Computed values

Task: estimate the GGA-PBE result for tetragonal Ba₂FeNbO₆ (barium iron niobate) (P4/mmm) ((001) in-plane biaxial strain of +3%, no out-of-plane cell relaxation).
Answer: net magnetic moment μ 0.44 μ_B/atom

Task: estimate the r2SCAN meta-GGA result for tetragonal WCo₃PtNi₃ (P4̄m2) (uniaxial ε_[110] = +2%, ε⊥ = 0).
Answer: net magnetic moment μ 0.61 μ_B/atom

Q: What does GGA-PBE give for hexagonal Co₄AlGe (P6̄m2) (keeping the Co₄InGe lattice)?
A: The net magnetic moment μ is 0.66 μ_B/atom.

Q: What does GGA-PBE give for orthorhombic Hf₂ZrV (Imm2) (-1% equibiaxial strain in (001))?
A: The net magnetic moment μ is 0.38 μ_B/atom.

Q: What does r2SCAN meta-GGA give for TiSiCSn (Pmm2)?
A: The net magnetic moment μ is 0.37 μ_B/atom.

Q: What does r2SCAN meta-GGA give for spinel FeCr2S4 (Fd-3m)?
A: The net magnetic moment μ is 0.29 μ_B/atom.
When it is measured, the saturation moment per atom is 0.227 μB (spinel).

Q: What does WC give for cubic Ni₂AgSn (Fm3̄m) (keeping the Ni₂MnSn lattice)?
A: The net magnetic moment μ is 0.00 μ_B/atom.

Q: What does DFT-LDA give for orthorhombic AgCo₃ (Pmmm) (keeping the FeCo₃ lattice)?
A: The net magnetic moment μ is 1.22 μ_B/atom.

Q: What does GGA-PBEsol give for orthorhombic CrFePt₂Ni₄ (Pmmm)?
A: The net magnetic moment μ is 0.83 μ_B/atom.

Q: What does GGA-PBE give for cubic NiFe (Pm3̄m) (pressurized to 7.5 GPa)?
A: The net magnetic moment μ is 1.72 μ_B/atom.
Experimentally, Fe0.5Ni0.5 (alloy, Fm-3m) at ambient pressure has a saturation moment per atom of 1.65 μB (magnetisation).

Task: estimate the GGA-PBE result for tetragonal FeNiN (P4/mmm) (+0.5% equibiaxial strain in (001)).
Answer: net magnetic moment μ 0.81 μ_B/atom

Task: estimate the r2SCAN meta-GGA result for orthorhombic MnFeCo₂Ni₄ (Pmm2) (uniaxially strained by -1% along [100]).
Answer: net magnetic moment μ 1.61 μ_B/atom